First-principles data

According to HSE06, V₃NbN₄ (I4/mmm) has a cell volume per atom of 9 A^3/atom. According to PBEsol, Ta₂NiIrPt₂Zn₂ (C222) ((001) plane strained biaxially by +0.8%) has a cell volume per atom of 15 A^3/atom. According to r²SCAN+rVV10, TiCoAgCu (P4mm) (4 GPa) has a cell volume per atom of 13 A^3/atom. At the MACE-MPA-0 (machine-learned potential) level, Cd₂Zn₂S₃Te (P3m1) shows a cell volume per atom of 25 A^3/atom. Experiment gives unstrained Cu (Fm-3m) a volume of 11.81 Å³/atom (diffraction). At the r²SCAN+D3(BJ)-ATM level, fcc copper (+1% uniaxial deformation along [001]) shows a cell volume per atom of 11 A^3/atom. According to SevenNet-l3i5 (machine-learned potential), Cs2OsO2F4 (C2/m) (+1.2% uniaxial strain along [001]) has a cell volume per atom of 20 A^3/atom. According to HSE06, V6Mo (R-3) (+1.5% biaxial strain in the (0001) plane) has a cell volume per atom of 13 A^3/atom. According to BEEF-vdW, Au₅Ag (Cmmm) has a cell volume per atom of 19 A^3/atom. According to r2SCAN, Ba₂SrCa (Pmmm) has a cell volume per atom of 56 A^3/atom. When GeTe (Fm-3m) is measured, the volume is 27.27 Å³/atom (diffraction). According to r²SCAN+rVV10, rock-salt germanium(II) telluride has a cell volume per atom of 26 A^3/atom. Experiment gives unstrained CdCN2 (R-3m) a volume of 13.10 Å³/atom (diffraction). According to PBEsol, cadmium carbodiimide (CdCN₂) (R-3m) ((0001) plane strained biaxially by +1%) has a cell volume per atom of 13 A^3/atom. At the PET-MAD-S 1.6 (machine-learned potential) level, AgHg2InTe3Se (Cm) shows a cell volume per atom of 33 A^3/atom.